Computed values

When Ge9Se16F4 (P1, no. 1) is calculated with hybrid DFT (HSE06), the calculated E_g (direct) is 2.75 eV. We ran hybrid DFT (HSE06) on delafossite silver indium oxide (R-3m, no. 166) and found that its calculated E_g (direct) is 2.54 eV, its density is 7.14 g/cm3 and its energy relative to the most stable decomposition products is -30 meV per atom. Experimentally, AgInO2 (R-3m) has a smallest direct gap of 3.0 eV (3-layer polytype, powder, diffuse reflectance). We ran hybrid DFT (HSE06) on BaLaH3O (P21/m, no. 11) and found that its calculated E_g (direct) is 4.03 eV and its calculated SOC-corrected band gap is 3.77 eV. We ran hybrid DFT (HSE06) on β-VTeO4 and found that its calculated E_g (direct) is 3.54 eV.